DFT results

formula & space group & system & functional & remark & result & lab value \\
\hline
WTi2Se6 & C2/m & - & GFN1-xTB (tight binding) & doubtful: it relaxed to a cell whose proportions differ from the given one's by over 8% & density of states within about 0.2 eV of the Fermi energy 0.962 states/eV per atom; G_VRH 18.82 GPa; E_VRH 49.64 GPa; Poisson's ratio from the Hill-averaged bulk and shear moduli 0.319 & - \\
orthorhombic Au₂CuIn & Pmmm & - & DFT-PBEsol & - & density of states within about 0.2 eV of the Fermi energy 0.293 states/eV per atom; mean carrier speed at the Fermi energy 11.19 10⁵ m/s & - \\
fcc Ni & - & - & rSCAN & - & density of states within about 0.2 eV of the Fermi energy 1.287 states/eV per atom; mean carrier speed at the Fermi energy 3.422 10⁵ m/s; spin polarisation near the Fermi level -77.62 %; maximum atom-resolved spin moment 0.737 μB & ordered moment = 0.62 μB (for Ni, neutron scattering) \\
monoclinic Sn₂Si₃ & Cm & (001) biaxial strain, ε = +1% & DFT-PBEsol & - & density of states within about 0.2 eV of the Fermi energy 0.065 states/eV per atom; strain energy per atom 1.876 meV/atom; average in-plane normal stress (+ tensile, − compressive) 1.207 GPa & - \\
B1 YSe & - & -3% (001) biaxial strain, out-of-plane dimension fixed & r²SCAN+rVV10 & - & density of states within about 0.2 eV of the Fermi energy 0.444 states/eV per atom; mean carrier speed at the Fermi energy 9.090 10⁵ m/s; strain energy per atom 35.10 meV/atom; average in-plane normal stress (+ tensile, − compressive) -8.665 GPa & - \\
hexagonal ScFeGe & P6̄2m & - & DFT-PBEsol & - & density of states within about 0.2 eV of the Fermi energy 0.807 states/eV per atom & - \\
rock-salt TiN & Fm-3m & - & DFT-PBEsol & - & density of states within about 0.2 eV of the Fermi energy 0.420 states/eV per atom; mean carrier speed at the Fermi energy 7.108 10⁵ m/s & - \\
orthorhombic GdLaRu₄Si₄ & Cmmm & (010) biaxial strain, ε = +1% & revPBE & - & density of states within about 0.2 eV of the Fermi energy 0.485 states/eV per atom; spin polarisation near the Fermi level -1.57 %; maximum atom-resolved spin moment 7.125 μB & - \\
trigonal GaAlNAs & P3m1 & - & DFT-PBE & - & density of states within about 0.2 eV of the Fermi energy 0.079 states/eV per atom & - \\
trigonal HfZrNbSe₆ & P3m1 & in the HfZrNbS₆ lattice & vdW-DF2 & - & density of states within about 0.2 eV of the Fermi energy 0.364 states/eV per atom & - \\
trigonal In₂AlAsBi₂ & P3m1 & P = 2 GPa & PW91 & - & density of states within about 0.2 eV of the Fermi energy 0.065 states/eV per atom & - \\
rhombohedral CuIn & R3̄m & - & DFT-PBE & - & density of states within about 0.2 eV of the Fermi energy 0.402 states/eV per atom & - \\
orthorhombic AuAg₂Bi₂ & Cmce & (100) biaxial strain, ε = -1.2% & RPBE & doubtful & density of states within about 0.2 eV of the Fermi energy 0.447 states/eV per atom & - \\
orthorhombic Ti₃MoN₂ & Imm2 & - & DFT-r2SCAN & - & density of states within about 0.2 eV of the Fermi energy 0.665 states/eV per atom & - \\
hexagonal NbN & P6₃mc & P = 9 GPa & LDA (VWN) & - & density of states within about 0.2 eV of the Fermi energy 0.291 states/eV per atom; mean carrier speed at the Fermi energy 3.229 10⁵ m/s & - \\
Ag2AuCl3 & P-3m1 & - & DFT-PBE & doubtful & density of states within about 0.2 eV of the Fermi energy 0.029 states/eV per atom & - \\
trigonal AuNiBi₂ & P3̄m1 & - & vdW-DF-C09 & - & density of states within about 0.2 eV of the Fermi energy 0.483 states/eV per atom; mean carrier speed at the Fermi energy 6.008 10⁵ m/s; G_VRH 27.01 GPa; E_VRH 73.91 GPa; C11 126.4 GPa; C12 80.03 GPa & - \\
trigonal CoPt₃Cu₂ & P3m1 & (112̄0) biaxial strain, ε = -3% & revPBE & - & density of states within about 0.2 eV of the Fermi energy 0.734 states/eV per atom; spin polarisation near the Fermi level -40.63 %; maximum atom-resolved spin moment 1.832 μB & - \\
hexagonal MgBi & P6̄m2 & (0001) biaxial strain, ε = -1% & DFT-PBEsol & - & density of states within about 0.2 eV of the Fermi energy 0.522 states/eV per atom; mean carrier speed at the Fermi energy 10.31 10⁵ m/s; strain energy per atom 0.910 meV/atom; average in-plane normal stress (+ tensile, − compressive) -0.462 GPa & - \\
PbTi2HfO6 & P4/mmm & on the lattice of BaTi2HfO6 & AM05 & - & density of states within about 0.2 eV of the Fermi energy 0.613 states/eV per atom & - \\
HCoSe2 & Cmcm & at 2.5 GPa & DFT-r2SCAN & - & density of states within about 0.2 eV of the Fermi energy 0.288 states/eV per atom & - \\
BiGaN2 & R-3m & - & PW91 & - & density of states within about 0.2 eV of the Fermi energy 0.075 states/eV per atom & - \\
B2 NiBe & - & - & revPBE & - & density of states within about 0.2 eV of the Fermi energy 0.507 states/eV per atom; mean carrier speed at the Fermi energy 4.393 10⁵ m/s & - \\
hcp Cu & P6₃/mmc & - & r²SCAN+rVV10 & - & density of states within about 0.2 eV of the Fermi energy 0.305 states/eV per atom; mean carrier speed at the Fermi energy 10.50 10⁵ m/s & - \\